Simulation summary

| compound | symmetry | case | method | remark | calculated minimum direct energy gap [eV] | experiment |
|---|---|---|---|---|---|---|
| CaH4S2Br2 | C2/m | - | HSE06 hybrid DFT | - | 5.394 | - |
| Ca2ScNbO6 | Fm-3m | - | GGA-PBEsol | - | 2.762 | - |
| 4H-stannic sulfide | - | +5.4% shear deformation between [0001] and [1-100] | SCAN | - | 1.939 | unstrained SnS2 (P-3m1): smallest direct gap 2.88 eV (optical measurement) |
| CsBaCl3 | P4/mbm | - | DD-PBE0 | - | 8.276 | - |
| SiP | P-3m1 | +2% biaxial strain in the (0001) plane, other dimensions held | revM06 | - | 3.663 | unstrained SiP (Cmc21): band gap 1.71 eV |
| CsAuPbTe2 | Cmme | - | HSE06 hybrid DFT | - | 1.211 | - |
| NaInS2 | P-3m1 | - | GGA-PBEsol | - | 2.009 | - |
| NaHS | C2 | - | r2SCAN meta-GGA | doubtful | 3.757 | - |